Compound	Space group	Case	Method	Cell volume per atom [Å³ per atom]	lab value
wurtzite CdS	No. 186	-	DFT (LDA)	24.1	volume = 25.12 Å³/atom (diffraction)
rhombohedral WSiC₂	No. 160	+2.25% strain applied along the [0001] axis	DFT-PBEsol	11.7	-
rhombohedral Pb₂SnTiO₆ (lead tin titanium oxide)	No. 160	-	MACE-MPA-0 (machine-learned potential)	13.5	-
rhombohedral ordered Ga₀.₅Al₀.₅Sb	No. 160	-	DFT-PBEsol	29.0	-
monoclinic ordered Sn₀.₅Ge₀.₄Si₀.₁	No. 8	-	revTPSS	28.4	-
L10 PtZn	-	-	DFT (LDA)	13.5	volume = 14.40 Å³/atom (diffraction)
rhombohedral Zr₂CSi	No. 166	-	PET-OMAD-S (machine-learned potential)	15.8	-
Si5C7	Cm	-	DFT-r2SCAN	10.5	-
monoclinic PtPdCo₂Ge₄ (platinum palladium cobalt germanide)	No. 6	-	PET-OMat-S (machine-learned potential)	15.1	-
AlSc4N5	I4/m	+0.75% uniaxial strain along [001]	PET-MAD-S 1.6 (machine-learned potential)	10.8	-
monoclinic PtCuAl₂ intermetallic	No. 10	-1.5% equibiaxial strain in (001)	MACE-MPA-0 (machine-learned potential)	14.1	-
orthorhombic Al₃PAs₂	No. 44	-	DFT (LDA)	21.5	-
AlB2-type HfB₂	-	-	MS2	9.8	volume = 9.90 Å³/atom (diffraction)
tetragonal Sn₂Al intermetallic	No. 139	-	DFT (LDA)	22.9	-
monoclinic Hg₆S₂SeTe₃	No. 8	-	MACE-MPA-0+D3(BJ) (machine-learned potential)	31.1	-
trigonal Ga₂AlP₃ (gallium aluminum phosphide)	No. 156	-2% strain applied along the [0001] axis	GFN1-xTB (tight binding)	21.9	-